Calculated properties

When ScTiZr6Cu4 in I4mm is calculated with LDA, the calculated band gap is 0.00 eV.
We ran PET-OMat-S (machine-learned potential) on CuHg2GaS4 in I-4 and found that its atomic volume is 22.7 Å³ per atom.
When HfNbMo2 in Fm-3m, No. 225 is calculated with SCAN, the N(E) within ~0.2 eV of EF is 1.094 states/eV per atom and the mean magnitude of the group velocity on the Fermi surface is 5.507 10⁵ m/s.
We ran HSE06 on FeRh3AlGa in I4/mmm, No. 139 and found that its total magnetic moment per atom is 0.77 μ_B/atom.
We ran r2SCAN+D3(BJ) on GeSn2S5Se in P3m1, No. 156 (remark: doubtful: two programs disagree under rVV10) and found that its directional harmonic mean hole mass ⟨1/mh*⟩⁻¹ is 0.672 m_e.
When LiCd2GaS4 in I-42m, No. 121 (-1.5% (001) biaxial strain) is calculated with PET-OMat-S (machine-learned potential), the lowest zone-centre optic mode frequency (negative when imaginary) is 64.66 cm^-1.
When 4H-zinc sulfide (ε_[11-20] = +2.4%, uniaxial) is calculated with PBEsol, the atomic volume is 19.4 Å³ per atom. Experiment gives unstrained ZnS (4-layer polytype, P63mc) a volume of 19.81 Å³/atom (diffraction).
We ran PBEsol on TaWMoAs3 in R3 and found that its calculated band gap is 0.00 eV.
We ran PBEsol on CdHg5Se2Te4 in Cm, No. 8 (at 2 gigapascals) and found that its lowest zone-centre optic mode frequency (negative when imaginary) is 14.86 cm^-1.
When Ag2InGaBr4I4 in P1, No. 1 is calculated with r²SCAN, the ρ is 4.389 g cm⁻³, the mean NN distance is 2.566 angstrom, the cell parameter a is 7.286 angstrom, the lattice parameter b is 7.386 angstrom, the c-axis length is 8.915 angstrom and the average distance d_avg from Ga to the 4 nearest atoms is 2.462 angstrom.
We ran r²SCAN on cadmium metastannate in P21/m, No. 11 (ε_[010] = -2.25%, uniaxial) and found that its energy relative to the unstrained structure is 4.450 meV per atom and its σ (uniaxial, tension positive) is -4.286 GPa.
We ran PBEsol on Ca3Mg in Pm-3m, No. 221 and found that its N(E) within ~0.2 eV of EF is 1.231 states/eV per atom and its mean magnitude of the group velocity on the Fermi surface is 3.108 10⁵ m/s.
We ran PBEsol on Mg2PtO4 in Cmmm, No. 65 and found that its enthalpy of formation is -1.90 eV atom⁻¹.
When Ba2LaFeO6 in Fm-3m, No. 225 (using the Ba2ScFeO6 cell parameters) is calculated with PBEsol, the lowest zone-centre optic mode frequency (negative when imaginary) is -86.02 cm^-1.
When CdSnGeZnO4 in Pm, No. 6 is calculated with SCAN+rVV10, the atomic volume is 14.0 Å³ per atom.
When In2Ga2AsSb3 in P3m1 is calculated with PET-MAD-S 1.6 (machine-learned potential), the atomic volume is 30.4 Å³ per atom.
When YRuGa5 in P4/mmm is calculated with LDA, the enthalpy of formation is -0.54 eV atom⁻¹.
When PbSnSeTe in Amm2, No. 38 (+1% (010) biaxial strain) is calculated with mTASK, the calculated band gap is 0.50 eV.
We ran PBEsol on Ru2Si in Fm-3m, No. 225 and found that its ρ is 8.867 g cm⁻³, its mean NN distance is 2.410 angstrom, its cell parameter a is 5.566 angstrom and its average Ru-site bond length (4 nearest neighbors) is 2.410 angstrom. In experiments on Ru2Si (Pnma), the density is 9.749 g/cm³ (X-ray).
We ran r²SCAN on TiIr5 in Cmmm, No. 65 (remark: without LO-TO splitting) and found that its highest Γ-point phonon frequency is 262 cm^-1.
We ran OFR2 on 1T-palladium diselenide (ε_[0001] = -1%, uniaxial) and found that its N(E) within ~0.2 eV of EF is 0.402 states/eV per atom, its mean magnitude of the group velocity on the Fermi surface is 5.395 10⁵ m/s, its energy relative to the unstrained structure is 0.412 meV per atom and its σ (uniaxial, tension positive) is -0.493 GPa.
We ran PET-OMat-S (machine-learned potential) on chalcopyrite CuBS2 (+1% (110) biaxial strain) and found that its energy relative to the unstrained structure is 2.017 meV per atom and its average in-plane normal stress (+ tensile, − compressive) is 2.283 GPa.
When SrHfV2O8 in C2/m (-0.75% uniaxial strain along [001]) is calculated with vdW-DF2, the energy relative to the unstrained structure is 0.282 meV per atom and the σ (uniaxial, tension positive) is -0.603 GPa.
When body-centered cubic tantalum (ε_[001] = +2%, uniaxial) is calculated with PBEsol, the atomic volume is 17.8 Å³ per atom. As measured, unstrained Ta (Im-3m) has a volume of 18.06 Å³/atom (diffraction).